{"formula": "NaCl-type ScSe", "xc": "r²SCAN", "dω/dP of the highest-frequency phonon [cm-1/GPa]": 5.6, "γi of the highest-frequency mode": 2.07, "lowest Grüneisen parameter among modes from 50 cm-1 upward": 2.07, "bulk modulus of elasticity [GPa]": 88}
{"formula": "DyRh4B4", "sg": "P42/nmc", "xc": "r²SCAN", "dω/dP of the highest-frequency phonon [cm-1/GPa]": 6.1, "γi of the highest-frequency mode": 1.97, "lowest Grüneisen parameter among modes from 50 cm-1 upward": -0.1, "bulk modulus of elasticity [GPa]": 245}
{"formula": "AgGa₂AsSe₂", "sg": "I4̄m2", "xc": "r2SCAN+rVV10", "dω/dP of the highest-frequency phonon [cm-1/GPa]": 4.5, "γi of the highest-frequency mode": 1.06, "lowest Grüneisen parameter among modes from 50 cm-1 upward": -0.8, "bulk modulus of elasticity [GPa]": 65}
{"formula": "CuCo(PO₄)₂", "sg": "P2₁/m", "xc": "r2SCAN+U", "dω/dP of the highest-frequency phonon [cm-1/GPa]": 2.4, "γi of the highest-frequency mode": 0.09, "lowest Grüneisen parameter among modes from 50 cm-1 upward": -1.9, "bulk modulus of elasticity [GPa]": 44}
{"formula": "perovskite-type YRh₃B", "xc": "r²SCAN", "dω/dP of the highest-frequency phonon [cm-1/GPa]": 6.1, "γi of the highest-frequency mode": 2.33, "lowest Grüneisen parameter among modes from 50 cm-1 upward": 1.6, "bulk modulus of elasticity [GPa]": 195}
{"formula": "HoAsS", "sg": "Pnma", "xc": "r²SCAN", "remark": "In frozen waves, with the same functional and other k-points, the mode nearest to the one at 109 cm⁻¹ lies at 97, so that frequency is doubtful; In frozen waves, with the same functional and other k-points, the mode nearest to the one at 113 cm⁻¹ lies at 97, so that frequency is doubtful", "dω/dP of the highest-frequency phonon [cm-1/GPa]": 2.0, "γi of the highest-frequency mode": 0.68, "bulk modulus of elasticity [GPa]": 93}
{"formula": "Lu₂WO₆", "sg": "P2/c", "xc": "r²SCAN", "dω/dP of the highest-frequency phonon [cm-1/GPa]": 3.6, "γi of the highest-frequency mode": 0.76, "lowest Grüneisen parameter among modes from 50 cm-1 upward": -0.3, "bulk modulus of elasticity [GPa]": 178}
{"formula": "Li₂Si₃O₇", "sg": "Pbcm", "xc": "r²SCAN", "dω/dP of the highest-frequency phonon [cm-1/GPa]": 6.3, "γi of the highest-frequency mode": 0.37, "lowest Grüneisen parameter among modes from 50 cm-1 upward": -4.5, "bulk modulus of elasticity [GPa]": 74}
{"formula": "Nb₂Te₃", "sg": "C2/m", "xc": "r2SCAN+rVV10", "dω/dP of the highest-frequency phonon [cm-1/GPa]": 1.8, "γi of the highest-frequency mode": 0.33, "lowest Grüneisen parameter among modes from 50 cm-1 upward": 0.12, "bulk modulus of elasticity [GPa]": 46}
{"formula": "B11 TiAg", "xc": "r²SCAN", "dω/dP of the highest-frequency phonon [cm-1/GPa]": 3.2, "γi of the highest-frequency mode": 1.20, "lowest Grüneisen parameter among modes from 50 cm-1 upward": 0.97, "bulk modulus of elasticity [GPa]": 114}
{"formula": "SrIr₂O₆", "sg": "P3̄1m", "xc": "r²SCAN", "dω/dP of the highest-frequency phonon [cm-1/GPa]": 5.0, "γi of the highest-frequency mode": 0.70, "lowest Grüneisen parameter among modes from 50 cm-1 upward": -0.35, "bulk modulus of elasticity [GPa]": 94}
{"formula": "In₂TeS₂", "sg": "I4₁md", "xc": "r2SCAN+rVV10", "dω/dP of the highest-frequency phonon [cm-1/GPa]": 9.3, "γi of the highest-frequency mode": 0.53, "lowest Grüneisen parameter among modes from 50 cm-1 upward": 0.0, "bulk modulus of elasticity [GPa]": 20}
{"formula": "Pd₅GaP", "sg": "P4/mmm", "xc": "r²SCAN", "dω/dP of the highest-frequency phonon [cm-1/GPa]": 3.9, "γi of the highest-frequency mode": 2.12, "lowest Grüneisen parameter among modes from 50 cm-1 upward": 2.01, "bulk modulus of elasticity [GPa]": 180}
{"formula": "BiScS₂", "sg": "R3̄m", "xc": "r²SCAN", "dω/dP of the highest-frequency phonon [cm-1/GPa]": 6.1, "γi of the highest-frequency mode": 1.10, "lowest Grüneisen parameter among modes from 50 cm-1 upward": 0.77, "bulk modulus of elasticity [GPa]": 62}
{"formula": "AlB2-type CrB2", "sg": "P6/mmm", "xc": "r²SCAN", "dω/dP of the highest-frequency phonon [cm-1/GPa]": 5.7, "γi of the highest-frequency mode": 1.38, "lowest Grüneisen parameter among modes from 50 cm-1 upward": 0.63, "bulk modulus of elasticity [GPa]": 222, "measured": "bulk modulus = 230 GPa (powder, high-pressure X-ray diffraction)"}
{"formula": "Mn2(PO4)Cl", "sg": "Pna21", "xc": "r2SCAN+U", "dω/dP of the highest-frequency phonon [cm-1/GPa]": 7.8, "γi of the highest-frequency mode": 0.56, "lowest Grüneisen parameter among modes from 50 cm-1 upward": -0.8, "bulk modulus of elasticity [GPa]": 77}
{"formula": "ordered NiGe₀.₇₅Si₀.₂₅", "sg": "P2₁/m", "xc": "r²SCAN", "dω/dP of the highest-frequency phonon [cm-1/GPa]": 3.4, "γi of the highest-frequency mode": 1.40, "lowest Grüneisen parameter among modes from 50 cm-1 upward": 1.3, "bulk modulus of elasticity [GPa]": 155}
{"formula": "cubic BAs", "xc": "r²SCAN", "dω/dP of the highest-frequency phonon [cm-1/GPa]": 5.0, "γi of the highest-frequency mode": 1.00, "lowest Grüneisen parameter among modes from 50 cm-1 upward": 1.0, "bulk modulus of elasticity [GPa]": 141, "measured": "bulk modulus = 148 GPa (zinc blende)"}
{"formula": "ordered NiGe₀.₅Si₀.₅", "sg": "Pmc2₁", "xc": "r²SCAN", "dω/dP of the highest-frequency phonon [cm-1/GPa]": 3.5, "γi of the highest-frequency mode": 1.48, "lowest Grüneisen parameter among modes from 50 cm-1 upward": 0.96, "bulk modulus of elasticity [GPa]": 163}
{"formula": "Cu2BeSnS4", "sg": "I-42m", "xc": "r²SCAN", "dω/dP of the highest-frequency phonon [cm-1/GPa]": 12.4, "γi of the highest-frequency mode": 1.88, "lowest Grüneisen parameter among modes from 50 cm-1 upward": -0.3, "bulk modulus of elasticity [GPa]": 82}
{"formula": "Ba(OH)I·4H₂O", "sg": "P1̄", "xc": "r2SCAN+rVV10", "dω/dP of the highest-frequency phonon [cm-1/GPa]": 2.4, "γi of the highest-frequency mode": 0.02, "lowest Grüneisen parameter among modes from 50 cm-1 upward": -0.78, "bulk modulus of elasticity [GPa]": 28}
{"formula": "CaAu₅", "sg": "F4̄3m", "xc": "r²SCAN", "dω/dP of the highest-frequency phonon [cm-1/GPa]": 4.5, "γi of the highest-frequency mode": 2.35, "lowest Grüneisen parameter among modes from 50 cm-1 upward": 2.35, "bulk modulus of elasticity [GPa]": 114}
{"formula": "ZrB₁₂", "sg": "Fm3̄m", "xc": "r²SCAN", "dω/dP of the highest-frequency phonon [cm-1/GPa]": 5.5, "γi of the highest-frequency mode": 1.21, "lowest Grüneisen parameter among modes from 50 cm-1 upward": -0.43, "bulk modulus of elasticity [GPa]": 239, "measured": "bulk modulus = 234 GPa (from elastic constants measured at low temperature)"}
{"formula": "Ca₄PdO₆", "sg": "R3̄c", "xc": "r²SCAN", "dω/dP of the highest-frequency phonon [cm-1/GPa]": 5.1, "γi of the highest-frequency mode": 1.02, "lowest Grüneisen parameter among modes from 50 cm-1 upward": 0.66, "bulk modulus of elasticity [GPa]": 119}
{"formula": "Hf₂N₂Se", "sg": "P6₃/mmc", "xc": "r²SCAN", "dω/dP of the highest-frequency phonon [cm-1/GPa]": 2.0, "γi of the highest-frequency mode": 0.53, "lowest Grüneisen parameter among modes from 50 cm-1 upward": 0.53, "bulk modulus of elasticity [GPa]": 169}
{"formula": "La₃SbO₇", "sg": "Cmcm", "xc": "r²SCAN", "dω/dP of the highest-frequency phonon [cm-1/GPa]": 5.0, "γi of the highest-frequency mode": 0.87, "lowest Grüneisen parameter among modes from 50 cm-1 upward": 0.1, "bulk modulus of elasticity [GPa]": 124}
{"formula": "AgIn₃P₂Se₂", "sg": "P4̄m2", "xc": "r2SCAN+rVV10", "dω/dP of the highest-frequency phonon [cm-1/GPa]": 6.0, "γi of the highest-frequency mode": 1.13, "lowest Grüneisen parameter among modes from 50 cm-1 upward": -1.1, "bulk modulus of elasticity [GPa]": 62}
{"formula": "chalcopyrite CuAlS2", "sg": "I-42d", "xc": "r²SCAN", "dω/dP of the highest-frequency phonon [cm-1/GPa]": 7.0, "γi of the highest-frequency mode": 1.40, "lowest Grüneisen parameter among modes from 50 cm-1 upward": -0.1, "bulk modulus of elasticity [GPa]": 88, "measured": "bulk modulus = 99 GPa (chalcopyrite)"}
{"formula": "Zn₂MnTa₂O₈", "sg": "C2/c", "xc": "r2SCAN+U", "dω/dP of the highest-frequency phonon [cm-1/GPa]": 3.1, "γi of the highest-frequency mode": 0.53, "lowest Grüneisen parameter among modes from 50 cm-1 upward": -0.27, "bulk modulus of elasticity [GPa]": 143}
{"formula": "BeCdGe₂As₄", "sg": "I4̄", "xc": "r²SCAN", "dω/dP of the highest-frequency phonon [cm-1/GPa]": 11.4, "γi of the highest-frequency mode": 1.65, "lowest Grüneisen parameter among modes from 50 cm-1 upward": -1.0, "bulk modulus of elasticity [GPa]": 68}
{"formula": "hexagonal Mn₃Ga", "xc": "r²SCAN", "dω/dP of the highest-frequency phonon [cm-1/GPa]": 4.7, "γi of the highest-frequency mode": 1.56, "lowest Grüneisen parameter among modes from 50 cm-1 upward": 1.0, "bulk modulus of elasticity [GPa]": 84}
{"formula": "BaMoO₃", "sg": "P4/mmm", "xc": "r2SCAN+U", "dω/dP of the highest-frequency phonon [cm-1/GPa]": 8.1, "γi of the highest-frequency mode": 2.52, "lowest Grüneisen parameter among modes from 50 cm-1 upward": 0.95, "bulk modulus of elasticity [GPa]": 175}